{"formula": "TaN", "sg": "P-6m2", "case": "cleavage through a sheet of Si on Ta sites in the (10-10) plane, WC-type structure, 2.95 Si per nm² or 1 per 4 primitive cells of the plane, neutral cell, cut between atomic planes 1.70 Å apart, with N outermost on one side and Ta on the other, with Si on the relaxed surface after cleaving", "xc": "r²SCAN", "remark": "r2SCAN probably overstates the clean faces' magnetism; the clean faces are a reconstruction, which may need heat to form", "work function (of the face with Si, on the side cut with Ta outermost) [eV]": 3.88}
{"formula": "cubic Rh", "sg": "Fm-3m", "case": "(5 5 -1) face, unreconstructed (110) vicinal", "xc": "r2SCAN+rVV10 on rescaled PBEsol geometries", "remark": "not checked against measurements; run without spin, though a magnetic state lies lower", "work function [eV]": 4.71}
{"formula": "cubic Pt", "sg": "Fm-3m", "case": "(7 0 1) slab, unreconstructed (100) vicinal", "xc": "r2SCAN+rVV10 on rescaled PBEsol geometries", "remark": "not checked against measurements", "work function [eV]": 5.68, "measured": "Pt (Fm-3m): work function 5.65 eV (photoelectric effect and contact potential difference)"}
{"formula": "CoSi2", "case": "(5 9 7) slab, fluorite-type, no reconstruction, stepped surface with (111) terraces ending in a full Si-Co-Si layer, edge termination ranked most stable by PBEsol at the midpoint of the chemical potential range, minimum coordination number 5 (on Si), 1 extra Si atom per period with respect to the crystal and its terraces", "xc": "RPBE on rescaled PBEsol geometries", "remark": "not checked against measurements", "work function [eV]": 4.88}
{"formula": "cubic Cu", "sg": "Fm-3m", "case": "cleavage fracture on a (100) plane decorated with Zr_Cu substitutional defects, zirconium sheet concentration 3.92/nm², equivalent to 1 in every 4 primitive planar cells, neutral supercell, split at an interlayer distance of 1.79 Å and then relaxed, Zr on the exposed face", "xc": "r²SCAN", "work function (of the face with Zr) [eV]": 3.52}
{"formula": "MoSi2", "sg": "I4/mmm", "case": "cleavage through a sheet of Cr on Mo sites in the (001) plane, C11b structure, 2.44 Cr per nm² or 1 per 4 primitive cells of the plane, neutral cell, cut between atomic planes 1.33 Å apart, with Si outermost on both sides, with Cr on the relaxed surface after cleaving", "xc": "r²SCAN", "work function (of the face with Cr) [eV]": 4.56}
{"formula": "Ni", "sg": "Fm-3m", "case": "(553) surface, unreconstructed, vicinal to (111)", "xc": "PBEsol", "remark": "not checked against measurements", "work function [eV]": 4.95, "measured": "Ni (Fm-3m): work function 5.03 eV (Richardson value with A = 1380 A/cm2K2, thermionic emission)"}
{"formula": "orthorhombic TiSi", "sg": "Pnma", "case": "(0 1 0) slab, FeB-type structure, axes b < c < a, 18.2 Å slab, relaxed in the 1×1 cell, cut between atomic planes 1.82 Å apart, with Ti and Si outermost on both sides", "xc": "r²SCAN", "work function [eV]": 3.94}